DFT results

## PrNaSe2 (space group R-3m, no. 166)
HSE06 results
remark: 4f levels left out
calculated band gap E_g: 2.49 eV

## SnLiAsF6 (space group P3, no. 143)
HSE06 results
calculated band gap E_g: 5.19 eV

## ZnPbRb2Cl6 (space group R-3, no. 148)
HSE06 results
calculated band gap E_g: 3.80 eV

## Cu3SbSe4 (space group Pmn21, no. 31)
HSE06 results
calculated band gap E_g: 0.00 eV
measured: Cu3SbSe4 (I-42m): band gap = 0.31 eV

## PtFe3Sc2 (space group P63/mmc, no. 194)
HSE06 results
calculated band gap E_g: 0.00 eV

## RhAlCa2O5 (space group Cmc21, no. 36)
HSE06 results
calculated band gap E_g: 3.45 eV

## Ga5Ir6Co (space group Immm, no. 71)
r2SCAN results
calculated band gap E_g: 0.00 eV

## ScCuS2 (space group Pnma, no. 62)
HSE06 results
calculated band gap E_g: 2.19 eV
measured: ScCuS2 (P3m1): band gap = 2.05 eV (powder, diffuse reflection spectroscopy)

## Sn2Zr6C (space group Fm-3m, no. 225)
r2SCAN results
calculated band gap E_g: 0.00 eV

## SnZn5Ir6 (space group Immm, no. 71)
HSE06 results
calculated band gap E_g: 0.00 eV

## Rb2PuI4Cl2 (space group P-1)
r²SCAN+rVV10 results
calculated band gap E_g: 0.66 eV

## GaMn2O4 (space group P4122, no. 91)
HSE06 results
calculated band gap E_g: 2.83 eV

## Ba3Be2B5O13H (space group Cm, no. 8)
r2SCAN results
calculated band gap E_g: 4.03 eV

## ULi7O6 (space group R3, no. 146)
HSE06 results
calculated band gap E_g: 4.03 eV

## AlV3 (space group Fm-3m, no. 225)
HSE06 results
calculated band gap E_g: 0.89 eV
measured: AlV3 (phase not stated): band gap = 0 eV (a metal, no gap)

## Zn4AuCu5 (space group P4/mmm, no. 123)
r2SCAN results
calculated band gap E_g: 0.00 eV

## C26H6F10N2 (space group P-1, no. 2)
HSE06 results
calculated band gap E_g: 3.48 eV

## ZnVO5P (space group C2/c, no. 15)
HSE06 results
calculated band gap E_g: 2.70 eV

## InMg2Rb2Cl7 (space group I4/mmm, no. 139)
HSE06 results
calculated band gap E_g: 5.01 eV

## 6H-BaTcO3 (space group P63/mmc)
HSE06 results
calculated band gap E_g: 2.89 eV

## ScRbTe2 (space group P63/mmc, no. 194)
HSE06 results
calculated band gap E_g: 1.62 eV

## Ti2PTe2 (space group R-3m)
r²SCAN+rVV10 results
calculated band gap E_g: 0.00 eV
measured: band gap = 0 eV (rhombohedral tetradymite type, metallic, no gap)

## Ba4Ru3PoO12 (space group C2/m)
HSE06 results
calculated band gap E_g: 1.48 eV

## RbAgI3 (space group Cmc21)
r²SCAN+rVV10 results
calculated band gap E_g: 0.00 eV

## RbK2GeSe3 (space group C2/m)
HSE06 results
calculated band gap E_g: 2.87 eV

## Zn2AgCs2F7 (space group I4/mmm, no. 139)
HSE06 results
calculated band gap E_g: 5.15 eV

## CaPaCl6 (space group R-3)
HSE06 results
calculated band gap E_g: 3.35 eV

## Li2CuI4 (space group P-42m)
HSE06 results
calculated band gap E_g: 1.27 eV

## BiNbO4 (space group C2)
HSE06 results
calculated band gap E_g: 3.68 eV
measured: BiNbO4 (phase not stated): band gap = 2.6 eV

## TiCl4 (titanium(IV) chloride) (space group P21/c, no. 14)
HSE06 results
calculated band gap E_g: 4.63 eV

## C20H36N2O4 (space group P-1)
HSE06 results
calculated band gap E_g: 4.78 eV

## Y2S3 (yttrium(III) sulfide) (space group Pnma, no. 62)
GW (G₀W₀@r²SCAN) results
calculated band gap E_g: 1.83 eV
measured: Y2S3 (monoclinic, P21/m): band gap = 2.58 eV